Calculated properties

With HISS, we obtain for Hg3ZnTe4 (space group Amm2) a calculated bandgap of 0.82 eV.

Calculations on MgZnSn2As4 (space group I-4) (+2% biaxial strain in the (100) plane) with LC-ωPBE yield a calculated bandgap of 5.23 eV.

With hybrid DFT (HSE06), we obtain for Pt3YP (space group P4mm) (biaxial ε∥ = -3%, (001) plane) a calculated bandgap of 0.00 eV.

Calculations on In2IClBr4 (space group P1) with r2SCANh+SOC yield a calculated bandgap of 3.24 eV.

With hybrid DFT (HSE06), we obtain for Zn3TeO2 (space group Cmc2_1) a calculated bandgap of 1.46 eV.

With HSE06+D3(BJ), we obtain for alpha-Sb2Te3 (sheared by +1.2% between the [11-20] and [0001] axes) a calculated bandgap of 0.17 eV. Measurements on unstrained Sb2Te3 (rhombohedral, R-3m) find a band gap of 0.3 eV.

With hybrid DFT (HSE06), we obtain for Ti3W5 (space group Pm) a calculated bandgap of 0.00 eV.

With GFN1-xTB (tight binding), we obtain for GeSi3C6 (space group Cm) (external pressure of 5 GPa) (remark: doubtful: it relaxed to a cell whose proportions differ from the given one's by over 8%) a calculated bandgap of 0.00 eV.

With HISS+SOC, we obtain for SnCd2Te3 (space group Ama2) a calculated bandgap of 0.00 eV.

With hybrid DFT (HSE06), we obtain for AgCuGa2O4 (space group P-6m2) a calculated bandgap of 1.69 eV.

Calculations on ZrO2 (space group P42/nmc) (-2% biaxial strain in the (100) plane) with DFT (r2SCAN) yield a calculated bandgap of 4.45 eV. Experimentally, unstrained ZrO2 (tetragonal, P42/nmc) has a band gap of 5.8 eV.

With hybrid DFT (HSE06), we obtain for SrTiF6 (space group R-3m) (-1.5% biaxial strain in the (0001) plane) a calculated bandgap of 6.54 eV.

Calculations on InTe (space group R3m) (biaxial ε∥ = -4.5%, (0001) plane) with HSE06+D3(BJ) yield a calculated bandgap of 1.08 eV. When unstrained InTe (tetragonal TlSe-type, I4/mcm) is measured, the band gap is 0.4 eV (77 K, scanning tunnelling spectroscopy).

Calculations on Sr4Sb2O (space group I4mm) (+2% uniaxial strain parallel to [001]) with MN12-SX yield a calculated bandgap of 1.68 eV.

Calculations on Ba2CN2BrI (space group Cm) with SCAN yield a calculated bandgap of 4.20 eV.

Calculations on B2AsSb (space group R3m) (+3% uniaxial deformation along [1-100], cell otherwise fixed) with evGW0@r2SCAN yield a calculated bandgap of 1.12 eV.

With hybrid DFT (HSE06), we obtain for SnAu2Sb (space group R3m) a calculated bandgap of 0.00 eV.

With hybrid DFT (HSE06), we obtain for Cs2PoBrCl5 (space group I4mm) (biaxial ε∥ = +2%, (100) plane) a calculated bandgap of 3.95 eV.

Calculations on Ag3ScLa2 (space group P4/mmm) (constrained to the Ca2ScAg3 lattice) with DFT (PBEsol) yield a calculated bandgap of 0.00 eV.

With DFT (PBEsol), we obtain for GaIn2YN4 (space group Pmm2) a calculated bandgap of 0.73 eV.

Calculations on L12 CrNi3 (space group Pm-3m) with hybrid DFT (HSE06) yield a calculated bandgap of 0.00 eV.

Calculations on LiRbBr2 (space group P4/nmm) with rSCAN yield a calculated bandgap of 4.34 eV.

Calculations on Ni3Ca2P4 (space group P-4m2) with PBEsol+DMFT yield a calculated bandgap of 0.00 eV.

With AM05, we obtain for Cd5MgTe6 (space group C222) (sheared by +3% between the [010] and [001] axes) a calculated bandgap of 0.99 eV.